## cubic Co4La3Si4 (111) [I-43m]
DFT-r2SCAN results
surface energy per unit area: 1.6 J m-2

## Nb4Ga2C [Fd-3m]
DFT-r2SCAN results
magnetization M: 0.0 μB per atom

## orthorhombic SnBrCl [Pnma]
r2SCAN+rVV10 results
heat of formation: -1.0 eV per atom

## monoclinic FeKPO4 [P2_1/c], neutral V_O, O-rich
r2SCAN+U results
E_form: 4.7 eV

## tetragonal AlCuOTe [P4/nmm]
DFT-HSE06 results
calculated band gap Eg: 0.0 eV

## Ta7S12 [Pnnm]
r2SCAN+rVV10 results
mean atomic volume: 19 Å³/atom

## rock-salt PbSe [Fm-3m]
DFT-r2SCAN results
magnetization M: 0.0 μB per atom

## tetragonal Ga3Zn4La [P4/mmm]
r2SCAN+rVV10 results
theoretical density: 6.93 g/cm3
decomposition energy (negative if stable): 20 meV/atom
crystal binding energy relative to isolated atoms: 2.88 eV per atom
DOS(EF): 0.23 per eV per atom

## monoclinic Ta8Lu7SbO32 [C2]
DFT-r2SCAN results
mean atomic volume: 12 Å³/atom

## monoclinic WMgO4
NEVPT2 results
position of the ³T_2(³F) band of Ni²⁺: 0.933 eV
E(³T_1(F)) of Ni²⁺: 1.62 eV
Ni²⁺ ³T_1(P) band position: 3.26 eV

## pyrochlore Nb2Ca2O7
DFT-HSE06 results
calculated lowest direct bandgap: 2.92 eV
calculated band gap with SOC: 2.91 eV
measured: Nb2Ca2O7 (phase not stated): band gap = 4.3 eV (powder)

## cubic Pt2Pr (331) [Fd-3m]
DFT-r2SCAN results
surface energy per unit area: 1.5 J m-2

## tetragonal Sn4CaTe5 [I4/mmm]
r2SCAN+rVV10 results
heat of formation: -0.6 eV per atom

## rhombohedral CuRh4Sc3 [R-3m]
DFT-r2SCAN results
r.m.s. velocity on the Fermi surface: 4.80 10⁵ m/s
plasma frequency ωp along a: 4.14 eV
plasma frequency along the b axis: 4.14 eV
plasma frequency ωp along c: 3.88 eV

## BaSn3O4 [P-62c]
DFT-HSE06 results
bulk modulus K at the HSE06 level: 38 GPa
shear modulus calculated with the HSE06 hybrid functional: 21 GPa
HSE06 Young's modulus: 54 GPa

## orthorhombic GaSc2As (111) [Cmcm]
DFT-r2SCAN results
r2SCAN E_ads(H2, molecular): -0.28 eV

## tetragonal Ti4O5 [I4/m]
DFT-PBEsol results
calculated band gap Eg: 0.0 eV

## tetragonal Fe5SiB2 [I4/mcm], F_i
DFT-r2SCAN results
binding energy of a single interstitial F atom: 0.07 eV
effective volume of one added fluorine atom: 10.6 Å3
difference in total cell magnetic moment (with minus without one interstitial F atom): 0.65 Bohr magnetons

## monoclinic Zn3Mg6Sr [C2/m]
r2SCAN+rVV10 results
theoretical density: 3.35 g/cm3
decomposition energy (negative if stable): 3 meV/atom
crystal binding energy relative to isolated atoms: 1.90 eV per atom
DOS(EF): 0.37 per eV per atom

## Ag2ZnGeS4 [I-42m]
DFT-r2SCAN results
K0: 66 GPa

## tetragonal W7Ti [P4/mmm]
DFT-r2SCAN results
F adsorption energy (r2SCAN): -1.845 eV

## BiO2 [C2/c]
optB86b-vdW results
theoretical density: 9.30 g/cm3
decomposition energy (negative if stable): 17 meV/atom

## zinc-blende AlP
DFT-r2SCAN results
r2SCAN-calculated ε_inf: 7.33
measured: electronic permittivity = 7.54

## monoclinic Ga2Te5 [C2/m]
DFT-r2SCAN results
theoretical density: 5.25 g/cm3
decomposition energy (negative if stable): -7 meV/atom
crystal binding energy relative to isolated atoms: 2.72 eV per atom
measured: Ga2Te5 (tetragonal, I4/m): density = 5.85 g/cm³ (single crystal, directly measured density)